Calculated properties

- Ti2Mg (Cmcm), on the lattice of Ti2In: r2SCAN+SOC density of states N(E) averaged over approximately EF ± 0.2 eV 1.246 states/eV per atom
- Pd3Al intermetallic (R-3m): TM density of states N(E) averaged over approximately EF ± 0.4 eV 0.732 states/eV per atom
- PbZn3Se2Te2 (Cm): HISS hole effective mass (harmonic mean over directions) 0.584 m₀
- La2NiGa intermetallic (P4/mmm): HSE single-crystal elastic constant C13 46.14 GPa, single-crystal elastic constant C33 82.45 GPa, single-crystal elastic constant C44 11.11 GPa, VRH Poisson's ratio 0.363, longitudinal sound speed in the polycrystalline material 3.460 km s⁻¹, S-wave velocity of the polycrystalline material 1.605 km s⁻¹
- barium cadmium titanium selenide BaCdTiSe4 (P4/nbm): r²SCAN (remark: without LO-TO splitting) highest Γ-point phonon frequency 343 cm^-1
- fluorite-type PtIn2, -2.4% biaxial strain parallel to (111): HSE density of states N(E) averaged over approximately EF ± 0.2 eV 0.322 states/eV per atom, avg. Fermi velocity vF 13.28 10⁵ m/s, strain energy per atom 13.35 meV atom⁻¹, average in-plane normal stress (+ tensile, − compressive) -3.523 GPa
- Ag2ZnSiTe4 (I-42m): HSE calculated Eg (direct) 0.966 eV
- SrO2 (Cmcm): GAM atomic volume 18.0 A^3/atom; vs measured: SrO2 (I4/mmm): volume 13.76 Å³/atom (diffraction)
- ordered Hg0.4Zn0.6S (R3m), +2% [11-20] uniaxial strain, lateral dimensions fixed: Stillinger-Weber (force field) (remark: without LO-TO splitting) highest Γ-point phonon frequency 445 cm^-1
- titanium niobium molybdenum germanide TiNbMoGe (P4mm): MS0 density of states N(E) averaged over approximately EF ± 0.2 eV 0.705 states/eV per atom, avg. Fermi velocity vF 3.532 10⁵ m/s
- ordered In0.5Ga0.5Sn (P4/mmm): LDA (remark: doubtful: it relaxed to a cell whose proportions differ from the given one's by over 8%) atomic volume 23.3 A^3/atom
- calcium rhenium fluoride CaReF6 (R-3m), lattice parameters set to SrReF6 values: HSE calculated E_gap 4.11 eV